Compound; Symmetry; System; Functional; Result; experiment
Ba₃O₈; No. 12; -; r2SCAN meta-GGA; "largest atomic magnetic moment 0.55 μ_B; magnetization 0.00 T; energetic preference for ferromagnetism over the lowest-lying alternative ordering -6.6 meV per magnetic atom"; -
AlGa₂InO₆; No. 15; -; r2SCAN meta-GGA; mean atomic volume 11.0 Å3/atom; -
O₂₄PdTi₁₁; No. 21; -; HSE06 hybrid DFT; E_f -2.94 eV per atom; -
pilsenite (Bi₄Te₃); -; -; r²SCAN+rVV10; mean atomic volume 34.6 Å3/atom; volume = 34.22 Å³/atom (diffraction)
AsMgRb; No. 129; start: r²SCAN; GW (G₀W₀@r²SCAN); theoretical energy gap 2.23 eV; -
O₉Rb₂Si₄; No. 2; -; MS2; total magnetic moment per atom 0.00 μ_B/atom; -
Mo₃SbSe₅; No. 8; -; r²SCAN+rVV10; "G 28 GPa; modulus of elasticity 73 GPa"; -
Cs2HgSnS4; Pbca; -; r²SCAN+rVV10; E_f -0.88 eV per atom; -
CsS₃W; No. 71; -; G0W0 with spin-orbit coupling; theoretical energy gap 3.06 eV; -
magnesium aluminate spinel; -; Agᵢ defect; the study of a defect (r²SCAN, against HSE06's band edges); "formation energy of the defect with the Fermi level at mid-gap, under growth conditions that favour it 6.68 eV; formation energy of interstitial Ag at mid-gap, referenced to elemental Ag 6.68 eV"; -
Ge₃Ni₅Zn; No. 193; -; r2SCAN meta-GGA; bulk modulus B 166 GPa; -
Hf4Ta2TlB8Bi; Imm2; -; r2SCAN meta-GGA; "crystallographic density Dx 12.14 g/cm^3; decomposition energy (negative if stable) 89 meV atom⁻¹; cohesive energy (E_coh) 6.72 eV per atom; density of states at the Fermi energy 0.25 per eV per atom"; -
Ac2MgSiN4; P21/m; -; r²SCAN+rVV10; mean atomic volume 14.8 Å3/atom; -
Ga₄GePaPd; No. 123; -; r2SCAN meta-GGA; bulk modulus B 109 GPa; -
CuO₄Ru; No. 65; -; r2SCAN meta-GGA; "crystallographic density Dx 6.29 g/cm^3; decomposition energy (negative if stable) 24 meV atom⁻¹; cohesive energy (E_coh) 4.45 eV per atom; density of states at the Fermi energy 0.12 per eV per atom"; -
CuIr₂O₆; No. 150; -; r2SCAN meta-GGA; mean atomic volume 10.1 Å3/atom; -